ScAlSi2O7 in C2, No. 5 / PBE / Debye temperature from elastic constants: 711.7 K
KLaC2O6 in Cm, No. 8, +3% biaxial strain in the (001) plane / PET-MAD-S 1.6 (machine-learned potential) / energy relative to the unstrained structure: 5.695 meV atom⁻¹ / mean in-plane stress (negative in compression): 2.203 GPa
Pb3SnRu2O9 in P4/mmm, +4.5% biaxial strain in the (001) plane / AM05 / density of states within about 0.4 eV of the Fermi energy: 0.528 states/eV per atom
beta-tin(IV) nitride / MACE-MPA-0 (machine-learned potential) / lowest q = 0 optical phonon frequency ν_opt (minus sign if imaginary): -47.72 cm-1
TiSi2C2Sn in Imm2, No. 44 / optB88-vdW / density of states within about 0.2 eV of the Fermi energy: 0.495 states/eV per atom / spin polarisation in the vicinity of the Fermi level: -4.05 % / largest local spin magnetic moment μ_spin: 0.681 μB
La2YScO6 (lanthanum yttrium scandium oxide) in P3m1, No. 156 / PBE / effective mass of electrons: 1.72 m_e
Ti3Nb3C4 (titanium niobium carbide) in P-3m1, No. 164 / r²SCAN / cell parameter a: 3.103 Å / cell parameter along the c axis: 15.39 Å / mass per unit volume: 6.087 g/cm^3 / mean nearest-neighbour (NN) spacing: 2.136 Å / shortest bond length from Ti to its first coordination sphere: 2.078 Å / maximum first-shell Ti–neighbour separation r_max: 2.211 Å
Zn3InAlO6 in R3m, +1.5% uniaxial strain along [11-20] / SevenNet-0 (machine-learned potential) / energy relative to the unstrained structure: 1.053 meV atom⁻¹ / applied uniaxial stress (σ > 0 for tension): 1.876 GPa
ordered Zr0.25Ti0.75N in C2/m, No. 12 / PBE / cell parameter a: 10.18 Å / b-axis length: 3.072 Å / cell parameter along the c axis: 5.343 Å / mass per unit volume: 5.872 g/cm^3 / mean nearest-neighbour (NN) spacing: 2.117 Å / conventional unit cell angle β: 99.95 °
Sc2GeHfO7 in Cm, No. 8 / PBE (remark: without LO-TO splitting) / highest optical phonon frequency at Γ: 931 cm-1
ordered Mg0.5Zn0.5O in Cm, No. 8, -1% biaxial strain in the (100) plane / r²SCAN (remark: doubtful) / harmonic mean of the directional hole effective masses: 1.196 m_e
Hf2TiMoN4 in R3m / PBE / V/N: 10.8 Å^3/atom
rutile titania, -1.5% biaxial strain in the (100) plane / r²SCAN / V/N: 10.3 Å^3/atom; vs measured: unstrained TiO2 (P42/mnm): volume 10.41 Å³/atom (diffraction)
ordered GaSe0.5S0.5, two-dimensional (2D) nanosheet / PBE+D4 (remark: doubtful) / ionization energy: 6.08 eV
WCrS2Se2 in P3m1, No. 156, +1.12% shear strain between [11-20] and [0001] / rev-vdW-DF2 (remark: doubtful: the gap is so narrow that the bands may be crossed or inverted) / calculated minimum direct band gap: 0.496 eV
CuScHfTiO6 in R3, No. 146 / PBE (remark: doubtful) / harmonic mean of the directional hole effective masses: 3.545 m_e